formula  space group  case  experimental value  functional  remark  result
K2NiF4-type K₂CoF₄  I4/mmm, tetragonal  -  -  hybrid DFT (HSE06)  -  largest atomic spin magnetic moment 2.762 μ_B
MoGeO₄(110) surface  I4₁md, tetragonal  4.5 Å slab  -  DFT (LDA)  -  largest atomic spin magnetic moment 0.000 μ_B
Hf₂NiAg₃(110) surface  P4mm, tetragonal  7.2 Å slab  -  DFT (r2SCAN)  doubtful: a missing or small moment may come from starting with too little spin, or none  largest atomic spin magnetic moment 0.001 μ_B
MnFe₃PdNi  Pm, monoclinic  -  -  DFT-PBEsol  doubtful: a reported test of magnetic order or of stability may not show what is said of it  largest atomic spin magnetic moment 2.483 μ_B
Fe₆Co₅Ni  -  (10-10)-cut slab, parent-cubic {211} orientation, thickness of about 10 Å, with replacement of the outermost iron by molybdenum  -  DFT-PBEsol  -  largest atomic spin magnetic moment 2.808 μ_B
CsScCdCl6  P312  neutral Cl vacancy, 27-atom cell  -  DFT (r2SCAN)  doubtful: the cell's symmetry or starting geometry may have kept it from a lower structure  largest atomic spin magnetic moment 0.309 μ_B
KHS  Pmc2₁, orthorhombic  phosphorus-for-sulfur substitution (site 2 of 2), substitution level 1/8  -  optB88-vdW  doubtful: differences from other cells or methods may come from unequal k-meshes, smearings or other settings  largest atomic spin magnetic moment 0.796 μ_B
CuTi4InSe8  I-4m2  -  -  hybrid DFT (HSE06)  -  largest atomic spin magnetic moment 0.867 μ_B
CuF₃  P6₃22, hexagonal  neutral copper vacancy, simulation box of 24 atoms  -  DFT-PBEsol  -  largest atomic spin magnetic moment 0.763 μ_B
ErAgTe₂(001) surface  P-42₁m, tetragonal  9.4 Å slab  -  hybrid DFT (HSE06)  -  largest atomic spin magnetic moment 2.966 μ_B
SrCrF5  C2/c  -  -  DFT-PBEsol  -  largest atomic spin magnetic moment 2.464 μ_B
Rb₂MnF₅  P4/mmm, tetragonal  -  ordered moment 3.3 μB (for Mn, neutron powder diffraction)  MS0  -  largest atomic spin magnetic moment 3.653 μ_B
CaCoF₄  I4₁/a, tetragonal  -  -  HSEsol  -  largest atomic spin magnetic moment 2.683 μ_B
MnFe2Co3Ni6  P2/m  neutral Fe vacancy, 24-atom cell  -  hybrid DFT (HSE06)  -  largest atomic spin magnetic moment 3.756 μ_B
HfTi₂VO₈(010) surface  Immm, orthorhombic  9.8 Å slab  -  hybrid DFT (HSE06)  -  largest atomic spin magnetic moment 1.604 μ_B
U₃Al₂Si₃  I4cm, tetragonal  -  -  PBEsol+SOC  doubtful: the result may owe much to the strain of another method's geometry  largest atomic spin magnetic moment 1.216 μ_B
AgCdAlTe₃  Cm, monoclinic  cobalt-for-aluminum substitution, substitution level 1/6  -  HSE06+SOC  -  largest atomic spin magnetic moment 2.449 μ_B; maximum absolute site-resolved orbital moment m_orb 0.244 μ_B
TiVO₄(010) surface  P2₁/m, monoclinic  5.5 Å slab  -  hybrid DFT (HSE06)  -  largest atomic spin magnetic moment 0.827 μ_B
MnAuO₃  P2₁/m, monoclinic  -  -  DFT (r2SCAN)  not the ground state  largest atomic spin magnetic moment 3.387 μ_B
Cs₂LiTlCl₆  Fm-3m, cubic  neutral chlorine vacancy, simulation box of 30 atoms  -  rMS-RPBEl  -  largest atomic spin magnetic moment 0.308 μ_B
LaUAs₂  P4/mmm, tetragonal  -  -  HISS  doubtful: the cells may be in different spin or electronic states, so their differences needn't come from the stated change  largest atomic spin magnetic moment 1.942 μ_B
CuMnBiSe₃(100) surface  P2₁/m, monoclinic  15.1 Å slab  -  hybrid DFT (HSE06)  not the ground state  largest atomic spin magnetic moment 4.542 μ_B
Ca4Co3NiO4  Fmmm  -  -  HISS  -  largest atomic spin magnetic moment 1.441 μ_B
KCrC₄H₄O₁₀  C2/m, monoclinic  -  -  DFT (r2SCAN)  -  largest atomic spin magnetic moment 2.858 μ_B